DFT results

LDA run on SbFeO3 (R3m) (remark: without LO-TO splitting) finished: highest zone-center phonon = 631 cm-1
GGA-PBE run on monoclinic F6K2MgSn (C2/m) (remark: without LO-TO splitting) finished: highest zone-center phonon = 427 cm-1
LDA run on zinc-blende GaP (F-43m) (remark: without LO-TO splitting) finished: highest zone-center phonon = 373 cm-1 [expt.: highest zone-centre phonon = 367 cm⁻¹ (zinc blende, Raman spectroscopy)]
GGA-PBEsol run on cubic perovskite F3RbZn, +1.5% shear strain between [110] and [001] (remark: without LO-TO splitting) finished: highest zone-center phonon = 381 cm-1
PET-OMAD-S (machine-learned potential) run on monoclinic HgSSe2TeZn3 (Pm) (remark: without LO-TO splitting) finished: highest zone-center phonon = 267 cm-1
SevenNet-l3i5 (machine-learned potential) run on orthorhombic Ag2BaTe4Zr (Cmm2), +2% uniaxial strain along [100] (remark: without LO-TO splitting) finished: highest zone-center phonon = 228 cm-1
CHGNet 0.3.0 (machine-learned potential) run on rhombohedral Ni3Se2 (remark: without LO-TO splitting) finished: highest zone-center phonon = 197 cm-1
PET-OMat-S (machine-learned potential) run on orthorhombic As4Cs2GeZn3 (C222) (remark: without LO-TO splitting) finished: highest zone-center phonon = 236 cm-1
MACE-MPA-0+D3(BJ) (machine-learned potential) run on rhombohedral Ga2SeTe (R3m), -1.5% biaxial strain in the (0001) plane, other dimensions held (remark: without LO-TO splitting) finished: highest zone-center phonon = 273 cm-1
GGA-PBE run on lonsdaleite (C), -1% biaxial strain in the (0001) plane (remark: without LO-TO splitting) finished: highest zone-center phonon = 1332 cm-1 [expt.: unstrained C (diamond, Fd-3m): highest zone-centre phonon = 1333 cm⁻¹ (single crystal, confocal micro-Raman)]
PET-MAD-S 1.6 (machine-learned potential) run on rhombohedral MgSe2Zn (R-3m), at 1 GPa (remark: without LO-TO splitting) finished: highest zone-center phonon = 281 cm-1
SevenNet-l3i5 (machine-learned potential) run on monoclinic Cd2S3SeZn2 (Cm) (remark: without LO-TO splitting) finished: highest zone-center phonon = 293 cm-1
MACE-MPA-0 (machine-learned potential) run on Ga3PAs2 (Cm), +1% uniaxial strain along [010] (remark: without LO-TO splitting) finished: highest zone-center phonon = 331 cm-1
GGA-PBEsol run on CdZnSSe (P3m1), +3.6% uniaxial strain along [0001] (remark: without LO-TO splitting) finished: highest zone-center phonon = 264 cm-1
SevenNet-0+D3(BJ) (machine-learned potential) run on monoclinic O4ScTa (P21) (remark: without LO-TO splitting) finished: highest zone-center phonon = 802 cm-1
GGA-PBE run on orthorhombic HgMg3O4 (Cmmm) (remark: without LO-TO splitting) finished: highest zone-center phonon = 545 cm-1
SevenNet-l3i5 (machine-learned potential) run on tetragonal O2PbSSn (I4mm) (remark: without LO-TO splitting) finished: highest zone-center phonon = 498 cm-1
GGA-PBEsol run on Pb2ZrGeO6 (Amm2), -3.6% biaxial strain in the (100) plane, other dimensions held (remark: without LO-TO splitting) finished: highest zone-center phonon = 797 cm-1
SevenNet-l3i5 (machine-learned potential) run on rhombohedral C2SiZr (R3m) (remark: without LO-TO splitting) finished: highest zone-center phonon = 735 cm-1
GGA-PBE run on orthorhombic GeO4Sn (Cmmm) (remark: without LO-TO splitting) finished: highest zone-center phonon = 728 cm-1
MACE-MPA-0 (machine-learned potential) run on monoclinic NSeTa (P21/c) (remark: without LO-TO splitting) finished: highest zone-center phonon = 663 cm-1
PET-OMat-S (machine-learned potential) run on AlB2-type Ni2Th (remark: without LO-TO splitting) finished: highest zone-center phonon = 224 cm-1
MACE-MPA-0 (machine-learned potential) run on rhombohedral CrN4Ta3 (R-3m) (remark: without LO-TO splitting) finished: highest zone-center phonon = 540 cm-1
EAM (force field) run on trigonal Ag6AuCo5 (P3m1) (remark: without LO-TO splitting) finished: highest zone-center phonon = 276 cm-1
MACE-MPA-0+D3(BJ) (machine-learned potential) run on monoclinic S5Se3Sn4 (Pm), Pm order with 50% unlike pairs (remark: without LO-TO splitting) finished: highest zone-center phonon = 321 cm-1
PET-MAD-S 1.6 (machine-learned potential) run on tetragonal SSiZr (P4/nmm), +0.8% uniaxial strain along [100] (remark: without LO-TO splitting) finished: highest zone-center phonon = 322 cm-1 [expt.: unstrained SSiZr (tetragonal PbFCl-type, P4/nmm): highest zone-centre phonon = 347 cm⁻¹ (single crystal, 300 K, Raman spectroscopy)]
LDA run on tetragonal N2OZr2 (I4/mmm) (remark: without LO-TO splitting) finished: highest zone-center phonon = 774 cm-1
PET-OMAD-S+D3(BJ) (machine-learned potential) run on Sn3S5Se (P3m1) (remark: without LO-TO splitting) finished: highest zone-center phonon = 348 cm-1
GGA-PBE run on trigonal ClSbSr2 (P3m1) (remark: without LO-TO splitting) finished: highest zone-center phonon = 166 cm-1
PET-MAD-S 1.6 (machine-learned potential) run on B2 WMo (Pm-3m), +1.5% biaxial strain in the (001) plane (remark: without LO-TO splitting) finished: highest zone-center phonon = 176 cm-1
rigid-ion Morse (force field) run on orthorhombic Ba2CaO9Sn3 (Cmmm) (remark: without LO-TO splitting) finished: highest zone-center phonon = 786 cm-1
GGA-PBE run on rhombohedral AuI4Na3 (R-3m) (remark: without LO-TO splitting) finished: highest zone-center phonon = 167 cm-1